{"formula": "ordered In0.4Ga0.4Al0.2As (100)", "sg": "Imm2, #44", "case": "4.1 Å film", "xc": "PBEsol", "ionization energy [eV]": 5.13}
{"formula": "PtS2", "sg": "P-3m1, #164", "lab value": "band gap 0.95 eV", "xc": "PBE+D3(BJ)", "computed energy gap [eV]": 0.00}
{"formula": "MnFe3 (11-20)", "sg": "P-6m2, #187", "case": "7.3 Å film", "xc": "PBEsol", "remark": "doubtful", "surface formation energy [J m⁻²]": 4.06}
{"formula": "LaScGe", "sg": "I4/mmm", "xc": "r2SCAN", "unit-cell parameter a [Å]": 4.378, "unit cell dimension c [Å]": 16.23, "density ρ [g/cm^3]": 5.479, "mean distance to the closest neighbouring atom [Å]": 3.023, "min. internuclear distance [Å]": 2.916}
{"formula": "TiNi3Al2", "sg": "P-3m1", "case": "(11-20) surface, 8.2 Å film", "xc": "PBE", "N(E) within ~0.2 eV of E_F [states/eV per atom]": 0.584}
{"formula": "PdAu2", "sg": "I4/mmm", "case": "(001) surface, 6.0 Å film", "xc": "r2SCAN", "remark": "doubtful: the k-mesh, or the interpolation on it, may be too coarse", "N(E) within ~0.2 eV of E_F [states/eV per atom]": 0.396}
{"formula": "Sc2MnSe4", "sg": "I4_1/amd, #141", "lab value": "Sc2MnSe4 (Fd-3m): ordered moment 3.57 μB (for Mn, 1.25 K, neutron powder diffraction)", "xc": "RPBE", "largest on-site spin moment [Bohr magnetons]": 4.164}
{"formula": "Ag", "sg": "Fm-3m", "case": "(110) surface, 5.7 Å film", "xc": "PBE", "electronic density of states at the Fermi level N(E_F) [states/eV per atom]": 0.309}
{"formula": "YSc2N3 (110)", "sg": "I4/mmm, #139", "case": "9.3 Å film", "xc": "PBEsol", "surface formation energy [J m⁻²]": 1.09}
{"formula": "W2B", "sg": "I4/mcm", "case": "Mo substituting for W, under -2% of biaxial strain in the (001) plane, 1 in 16", "xc": "PBE", "energy of substitution [eV]": -0.14}
{"formula": "ordered AlTe0.5Se0.5", "case": "two-dimensional structure", "xc": "WC", "remark": "doubtful", "electron affinity [eV]": 3.46}
{"formula": "Zn2PBr", "sg": "P3m1", "case": "sheet, 1 layer", "xc": "r2SCAN+D3(BJ)", "cleaving energy [J m⁻²]": 0.30}
{"formula": "Ga3Sb2P (010)", "sg": "Imm2, #44", "case": "18.7 Å film", "xc": "PBEsol", "electron affinity [eV]": 4.28}
{"formula": "vacancy-ordered double perovskite Cs2SnCl6 (110)", "case": "7.3 Å film", "lab value": "bulk Cs2SnCl6 (vacancy-ordered double perovskite, Fm-3m): band gap 3.9 eV", "xc": "r2SCAN", "computed energy gap [eV]": 3.49}
{"formula": "Sn3Si5", "sg": "P3m1", "case": "Mg substituting for Si (site 3 of 5), 1 in 20", "xc": "PBEsol", "N(E) within ~0.4 eV of E_F [states/eV per atom]": 0.151}
{"formula": "PtPdSi", "sg": "P31m, #157", "xc": "r2SCAN", "N(E) within ~0.4 eV of E_F [states/eV per atom]": 0.187}